{"compound": "Mg2Cd6S3Se5", "space_group": "Cm", "system": "+2% biaxial strain in the (001) plane", "method": "r²SCAN", "unit-cell parameter a [angstrom]": 29.09, "b-axis length [angstrom]": 4.331, "c-axis lattice parameter [angstrom]": 7.218, "crystal density [g/cm3]": 4.613, "average nearest-neighbor distance [angstrom]": 2.569, "shortest center-to-vertex distance in the S coordination polyhedron [angstrom]": 2.458}
{"compound": "In2AlAs2Sb", "space_group": "Imm2, No. 44", "system": "-2% uniaxial deformation along [001]", "method": "CHGNet 0.3.0 (machine-learned potential)", "lowest Γ-point phonon frequency excluding acoustic modes (imaginary reported as negative) [cm⁻¹]": 20.08}
{"compound": "VSi5C6", "space_group": "P-4m2, No. 115", "method": "GGA-PBEsol", "electronic DOS in a window of about ±0.4 eV centered on the Fermi energy [states/eV per atom]": 0.197}
{"compound": "rocksalt lead telluride", "space_group": "Fm-3m, No. 225", "system": "-1.2% uniaxial deformation along [001]", "method": "CHGNet 0.3.0 (machine-learned potential)", "cell volume per atom [Å³/atom]": 35.5, "experiment": "unstrained PbTe (Fm-3m): volume = 33.60 Å³/atom (diffraction)"}
{"compound": "layered perovskite strontium pyroniobate", "space_group": "Cmc2_1, No. 36", "system": "ε_biax = -1.5% in the (100) plane, all other strains zero", "method": "r²SCAN", "average nearest-neighbor distance [angstrom]": 2.006, "shortest center-to-vertex distance in the Nb coordination polyhedron [angstrom]": 1.812, "largest Nb–ligand distance in the first coordination shell [angstrom]": 2.288}
{"compound": "In3GaSe3S", "space_group": "P3m1, No. 156", "system": "under an applied pressure of 8 GPa", "method": "PBE+D3(BJ)", "hole eff. mass (directional harmonic avg.) [m0]": 0.326}
{"compound": "zinc hexafluorozirconate (ZnZrF6)", "space_group": "Fm-3m, No. 225", "system": "in the unit cell of NiZrF6", "method": "GGA-PBE", "calculated E_gap [eV]": 6.34}
{"compound": "Bi2FeAlO6", "space_group": "R3, No. 146", "system": "(0001) biaxial strain, ε = +0.75%", "method": "GGA-PBE", "magnetization M [μ_B/atom]": 0.50}
{"compound": "RbAu", "space_group": "Pm-3m", "method": "LAK", "cell volume per atom [Å³/atom]": 36.7, "experiment": "volume = 34.64 Å³/atom (diffraction)"}
{"compound": "hcp Ru", "space_group": "P63/mmc", "system": "-1.2% biaxial strain in the (11-20) plane", "method": "GGA-PBEsol", "cell volume per atom [Å³/atom]": 13.1, "experiment": "unstrained Ru (P63/mmc): volume = 13.57 Å³/atom (diffraction)"}
{"compound": "Au2NiSn", "space_group": "Fm-3m, No. 225", "method": "LDA", "cell volume per atom [Å³/atom]": 16.1}
{"compound": "cubic cadmium sulfide", "space_group": "F-43m, No. 216", "system": "(001) biaxial strain, ε = -0.5%", "method": "GGA-PBE", "cell volume per atom [Å³/atom]": 26.0, "experiment": "unstrained CdS (F-43m): volume = 24.81 Å³/atom (diffraction)"}
{"compound": "face-centered cubic aluminum", "method": "LDA", "bulk modulus [GPa]": 94, "experiment": "bulk modulus = 70 GPa (approximate)"}
{"compound": "MoWO6", "space_group": "Amm2", "system": "+1.6% biaxial strain in the (001) plane, other dimensions held", "method": "GGA-PBE", "strain energy [meV atom⁻¹]": 7.615, "mean biaxial stress (tension positive) [GPa]": 5.046}
{"compound": "MgMnSn2H6", "space_group": "Amm2", "method": "GGA-PBE", "magnetization M [μ_B/atom]": 0.25}
{"compound": "W2SSe3", "space_group": "P2/m, No. 10", "system": "(001) biaxial strain, ε = +2%", "method": "GFN1-xTB (tight binding)", "cell volume per atom [Å³/atom]": 19.0}
{"compound": "BAl3P2As2", "space_group": "P3m1", "method": "GGA-PBEsol", "hole eff. mass (directional harmonic avg.) [m0]": 0.293, "shear modulus (VRH average) [GPa]": 47.44, "Hill-averaged Young's modulus [GPa]": 120.5, "elastic tensor component C11 [GPa]": 150.9, "elastic tensor component C12 [GPa]": 52.56}
{"compound": "Sr2InVO6", "space_group": "Fm-3m, No. 225", "method": "PET-OMAD-S (machine-learned potential)", "cell volume per atom [Å³/atom]": 12.5}
{"compound": "CoAg2Al", "space_group": "P3m1, No. 156", "system": "under an applied pressure of 5 GPa", "method": "LDA (VWN)", "remark": "doubtful", "spin polarisation near the Fermi level [%]": -27.13, "maximum local spin moment [μ_B]": 0.843}
{"compound": "HfCo2", "space_group": "Fd-3m, No. 227", "method": "GGA-PBE", "electronic DOS in a window of about ±0.2 eV centered on the Fermi energy [states/eV per atom]": 1.272}
{"compound": "H4NiO2Cl2", "space_group": "C2/m, No. 12", "method": "HSEsol", "calculated E_gap [eV]": 4.17}
{"compound": "CoP3", "space_group": "Im-3", "system": "+1.5% biaxial strain in the (111) plane, other dimensions held", "method": "GGA-PBE", "strain energy [meV atom⁻¹]": 6.619, "mean biaxial stress (tension positive) [GPa]": 5.033}
{"compound": "ScNi2", "space_group": "Fd-3m, No. 227", "method": "rSCAN", "cell volume per atom [Å³/atom]": 13.4, "experiment": "volume = 13.84 Å³/atom (diffraction)"}
{"compound": "SnGeSi2O8", "space_group": "C2, No. 5", "method": "PBE0@PBE", "calculated direct band gap [eV]": 6.119}
{"compound": "Fe5Pt3Ni2", "space_group": "P4/mmm, No. 123", "method": "PET-OMat-S (machine-learned potential)", "lowest Γ-point phonon frequency excluding acoustic modes (imaginary reported as negative) [cm⁻¹]": 46.19}
{"compound": "TaVZr2Si4", "space_group": "Pmmm, No. 47", "system": "under an applied pressure of 2.5 GPa", "method": "RPBE", "electronic DOS in a window of about ±0.2 eV centered on the Fermi energy [states/eV per atom]": 0.466}
{"compound": "TaVN2", "space_group": "P-6, No. 174", "system": "-0.75% uniaxial deformation along [1-100]", "method": "r²SCAN", "cell volume per atom [Å³/atom]": 10.3}
{"compound": "Ge5Si", "space_group": "Imm2, No. 44", "system": "(001) biaxial strain, ε = +0.5%", "method": "Tersoff (force field)", "remark": "without LO-TO splitting", "top zone-centre optical mode [cm⁻¹]": 425}
{"compound": "TiSi2O6", "space_group": "C2, No. 5", "system": "+1% uniaxial deformation along [010]", "method": "GGA-PBEsol", "cell volume per atom [Å³/atom]": 14.9}
{"compound": "InAlSb2", "space_group": "Cm, No. 8", "method": "GGA-PBE", "shortest center-to-vertex distance in the In coordination polyhedron [angstrom]": 2.966, "largest In–ligand distance in the first coordination shell [angstrom]": 3.800}
{"compound": "rhodium (Rh)", "space_group": "Fm-3m, No. 225", "method": "r²SCAN", "elastic tensor component C44 [GPa]": 197.4, "Poisson's ratio (Hill)": 0.258, "longitudinal acoustic velocity (polycrystalline average) [km s⁻¹]": 6.352, "shear sound speed (polycrystalline) [km s⁻¹]": 3.628, "θD from the mean sound velocity [K]": 500.7, "experiment": "C44 = 184 GPa (fcc, 300 K), Poisson's ratio = 0.27, longitudinal speed of sound = 6.194 km/s (298 K), transverse speed of sound = 3470 m/s, Debye temperature = 480 K (compiled low-temperature limit)"}
{"compound": "AlGa5N6", "space_group": "P31m, No. 157", "method": "GGA-PBE", "formation energy [eV atom⁻¹]": -0.62}